intermetallic SrPt3Zn2 in P6/mmm by DFT (PBEsol) => compression modulus 140 GPa
intermetallic W2IrPt in Cmmm by DFT (PBEsol) => compression modulus 346 GPa
scheelite-type LuVO4 in I41/a by r2SCAN meta-GGA => compression modulus 165 GPa [experiment: LuVO4 (I41/amd): bulk modulus 147 GPa (powder, high-pressure X-ray diffraction in methanol-ethanol)]
As3PTe6 in Cm by rVV10 => compression modulus 29 GPa
Hf3TiRh4As4 in P-43m by PET-OMAD-S (machine-learned potential) => compression modulus 163 GPa
potassium tin magnesium telluride (K2SnMg2Te4) in C2/m by PET-OMat-S (machine-learned potential) => compression modulus 18 GPa
HgGa2SeTe3 in P1 by PET-OMat-S (machine-learned potential) => compression modulus 27 GPa
intermetallic VCr3 in Immm by DFT (PBEsol) => compression modulus 261 GPa